Q: What does DFT-LDA give for wilkmanite (Ni3Se4) (space group C2/m) (+3% biaxial strain in the (010) plane)?
A: The theoretical electronic band gap is 0.00 eV.
As measured, unstrained Ni3Se4 (C2/m) has a band gap of 0 eV (metallic, no gap).

Q: What does DFT (PBEsol) give for Al1 As2 In3 N2 (space group Pm) (-1.5% uniaxial strain along [100])?
A: The first-shell Al bond distance (max.) is 2.021 Å and the avg. transverse strain εT is 0.519 %.

Q: What does HSE06@PBE give for Ge3 Pb1 Se4 (space group Cm)?
A: The theoretical electronic band gap is 0.54 eV.

Task: estimate the r2SCAN+rVV10 result for Al1 B3 N4 (space group C2/m).
Answer: theoretical electronic band gap 3.09 eV

Q: What does DFT (PBEsol) give for Al10 Nb1 W1 (space group P312) (remark: doubtful)?
A: The electronic density of states near the Fermi level (within about 0.4 eV) is 0.306 states/eV per atom.

Task: estimate the PBE+D3(BJ) result for WS2 (space group P63/mmc) (-2% biaxial strain in the (0001) plane).
Answer: ε⊥ (normal to the (0001) plane) 0.657 %

Task: estimate the PET-OMAD-S (machine-learned potential) result for RuO2 (space group P42/mnm) (+2% biaxial strain in the (001) plane, other dimensions held).
Answer: strain energy Es 13.19 meV per atom and average in-plane stress (σxx + σyy)/2 (tensile > 0) 9.903 GPa

Task: estimate the LDA (VWN) result for TiMoS4 (space group P-6m2) (on the lattice of ZrMoS4) (remark: doubtful).
Answer: electronic density of states near the Fermi level (within about 0.2 eV) 0.280 states/eV per atom

Task: estimate the HSE06@PBE result for SnSiGe2 (space group I-42d) (-2% biaxial strain in the (001) plane).
Answer: theoretical Eg^dir 1.115 eV

Task: estimate the DFT (PBEsol) result for gadolinia (space group P-4m2).
Answer: theoretical electronic band gap 1.20 eV
Experimentally, Gd2O3 (bixbyite, Ia-3) has a band gap of 5.3 eV.

Task: estimate the DFT (PBEsol) result for Ba1 O6 Pb1 Zr2 (space group Amm2) (-1.2% biaxial strain in the (001) plane).
Answer: theoretical electronic band gap 3.34 eV

Q: What does DFT (PBEsol) give for orthorhombic tridymite (silica) (space group C2221)?
A: The lowest ω_opt(Γ) (< 0 if imaginary) is 43.40 cm⁻¹ and the mean high-frequency relative permittivity is 2.215.
In the lab, SiO2 (amorphous) shows an electronic permittivity of 2.1.